Computed values

Formula & Symmetry & Case & experiment & Theory & Remark & Result \\
\hline
Mn6Ca2As5 & #139 & - & - & PBE & - & atomic volume 17 Å³/atom \\
In2AuCoLi4 & #160 & - & - & PBEsol & - & atomic volume 15 Å³/atom \\
ZrNb2TiSi4 & Pmm2 & - & - & PBEsol & doubtful: it includes the strain energy of another functional's geometry & formation energy from the elements -0.5 eV atom⁻¹ \\
KLaTi2O6 & P4/mmm & -1.5% uniaxial strain along [100] & - & LDA & - & c lattice constant 7.784 Å; density 5.386 g cm⁻³; mean nearest-neighbour distance 2.068 Å; minimum distance from K to its nearest neighbors 2.706 Å; longest K–neighbour distance in the first coordination sphere 2.858 Å; average strain perpendicular to the loading direction 0.365 % \\
TiTaV2C4 & #12 & - & - & PET-OMat-S (machine-learned potential) & - & isotropic shear modulus μ (Hill approximation) 176.7 GPa; E_VRH 437.5 GPa; VRH Poisson's ratio 0.238; polycrystalline longitudinal sound velocity 8.035 km/s; polycrystalline shear wave velocity 4.712 km/s; Debye temperature (elastic) 724.9 K \\
CGeSi14 & P-4m2 & - & - & PW91 & - & calculated minimum vertical band gap 0.150 eV \\
CsPbI3 & Pm-3m & at 2 GPa & - & GW (G0W0@PBE) & - & calculated minimum vertical band gap 1.691 eV \\
ZrPbO2I2 & #99 & - & - & PBE & - & hole effective mass (harmonic mean over directions) 0.561 m0 \\
cubic calcium tin oxide & - & - & volume 12.28 Å³/atom (diffraction) & PBEsol & - & atomic volume 13 Å³/atom \\
NiPtZr2Ge2 & #115 & - & - & r2SCANh & - & calculated band gap E_g 0.9 eV \\
Ga2MgAs2 & #166 & - & - & PET-MAD-S 1.6 (machine-learned potential) & - & compression modulus 64 GPa \\
AlCdAuSc & #216 & - & - & PET-OMat-S (machine-learned potential) & without LO-TO splitting & top zone-centre optical mode 234 1/cm \\
Ga3InSe4 & #156 & - & - & PET-OMAD-S+D3(BJ) (machine-learned potential) & - & isotropic shear modulus μ (Hill approximation) 22.35 GPa; E_VRH 56.26 GPa; C11 88.44 GPa; C12 30.37 GPa; C13 15.82 GPa; C33 59.64 GPa \\
gadolinium(III) oxide & #115 & - & Gd2O3 (Ia-3): volume 15.70 Å³/atom (diffraction) & MACE-MPA-0 (machine-learned potential) & - & atomic volume 17 Å³/atom \\
Cr4AlCuS8 & #216 & -0.75% isotropic strain within the (001) plane & unstrained Cr4AlCuS8 (F-43m): ordered moment 2.2 μB (for Cr, 2 K, powder neutron diffraction) & PBE0 & - & maximum local spin moment 2.817 μ_B \\
tetragonal zinc difluoride & - & +0.8% isotropic strain within the (001) plane & - & PBE & - & average electron effective mass 0.43 m0 \\
zirconium titanate & #65 & -1.6% isotropic strain within the (100) plane & - & LDA & - & energy difference ΔE with respect to the unstrained lattice 10.58 meV/atom; average in-plane normal stress (+ tensile, − compressive) -9.635 GPa \\
MgGeSb2 & #33 & - & - & PBEsol & - & cell length a 7.605 Å; lattice parameter b 9.012 Å; c lattice constant 7.289 Å; density 4.527 g cm⁻³; mean nearest-neighbour distance 2.676 Å; minimum distance from Ge to its nearest neighbors 2.631 Å \\
GeSi2N4 & Pm & +2% biaxial strain in the (001) plane & - & GFN1-xTB (tight binding) & - & hole effective mass (harmonic mean over directions) 2.033 m0; energy difference ΔE with respect to the unstrained lattice 8.741 meV/atom; average in-plane normal stress (+ tensile, − compressive) 5.857 GPa \\
Hf2ScNaO6 & #121 & - & - & PBE & - & atomic volume 13 Å³/atom \\
Cs2LiLaCl6 & P4/mmm & - & - & PBE & - & calculated band gap E_g 3.5 eV \\
PbCa2BaO & #123 & +0.5% isotropic strain within the (100) plane & - & PBE & - & energy difference ΔE with respect to the unstrained lattice 0.241 meV/atom; average in-plane normal stress (+ tensile, − compressive) 0.359 GPa \\
In2Cu3ScO6 & #12 & - & - & MACE-MPA-0 (machine-learned potential) & - & formation energy from the elements -1.7 eV atom⁻¹ \\
ZnGa2S4 & Aem2 & - & - & PBEsol & doubtful: it includes the strain energy of another functional's geometry & formation energy from the elements -0.7 eV atom⁻¹ \\